{"compound": "Fe7Ni", "space_group": "R-3m", "method": "DFT-r2SCAN", "remark": "without LO-TO splitting", "top optical phonon [cm-1]": 308}
{"compound": "NiAl3", "space_group": "C2/m", "system": "+2% uniaxial strain along [100], other dimensions held", "method": "DFT-HSE06", "remark": "doubtful: it relaxed to a cell whose proportions differ from the given one's by over 8%; without LO-TO splitting", "top optical phonon [cm-1]": 396}
{"compound": "half-Heusler LuPdBi", "space_group": "No. 216", "method": "DFT-r2SCAN", "remark": "without LO-TO splitting", "top optical phonon [cm-1]": 144}
{"compound": "InZn3GaSe6", "space_group": "No. 160", "method": "r2SCAN+D3(BJ)", "remark": "without LO-TO splitting", "top optical phonon [cm-1]": 268}
{"compound": "chalcopyrite CuGaS2", "method": "DFT-r2SCAN", "remark": "without LO-TO splitting", "top optical phonon [cm-1]": 361, "lab value": "highest zone-centre phonon 372 cm⁻¹ (chalcopyrite, Raman spectroscopy)"}
{"compound": "Ca2BiCl", "space_group": "No. 166", "method": "optB88-vdW", "remark": "without LO-TO splitting", "top optical phonon [cm-1]": 199}
{"compound": "LaTiTaO6", "space_group": "No. 163", "method": "DFT-r2SCAN", "remark": "without LO-TO splitting", "top optical phonon [cm-1]": 756}
{"compound": "TaAg2Cu3", "space_group": "No. 99", "system": "P = 8 GPa", "method": "DFT-PBEsol", "remark": "without LO-TO splitting", "top optical phonon [cm-1]": 252}
{"compound": "YZnSn2", "space_group": "No. 129", "method": "HISS", "remark": "without LO-TO splitting", "top optical phonon [cm-1]": 187}
{"compound": "Hf3TaAs", "space_group": "No. 221", "method": "DFT-r2SCAN", "remark": "without LO-TO splitting", "top optical phonon [cm-1]": 382}
{"compound": "AgBr", "space_group": "No. 136", "method": "BLYP", "remark": "without LO-TO splitting", "top optical phonon [cm-1]": 126, "lab value": "AgBr (Fm-3m): highest zone-centre phonon 79 cm⁻¹ (290 K, far-infrared reflection)"}
{"compound": "alpha-TeO2", "space_group": "No. 92", "method": "r2SCAN+D3(BJ)", "remark": "without LO-TO splitting", "top optical phonon [cm-1]": 779, "lab value": "highest zone-centre phonon 786 cm⁻¹ (at 85 K, by Raman scattering, on a single crystal)"}
{"compound": "IrRhPt10", "space_group": "No. 12", "method": "PET-MAD-S 1.6 (machine-learned potential)", "remark": "without LO-TO splitting", "top optical phonon [cm-1]": 195}
{"compound": "La3CoSn", "space_group": "No. 221", "system": "+1.6% biaxial strain parallel to (111), zero out-of-plane strain", "method": "DFT-PBEsol", "remark": "without LO-TO splitting", "top optical phonon [cm-1]": 125}
{"compound": "ZnSnS2", "space_group": "No. 12", "method": "DFT-PBEsol", "remark": "without LO-TO splitting", "top optical phonon [cm-1]": 261}
{"compound": "Ba2CdWO6", "space_group": "No. 87", "method": "DFT (LDA)", "remark": "without LO-TO splitting", "top optical phonon [cm-1]": 834, "lab value": "Ba2CdWO6 (Fm-3m): highest zone-centre phonon 845 cm⁻¹ (powder, Raman)"}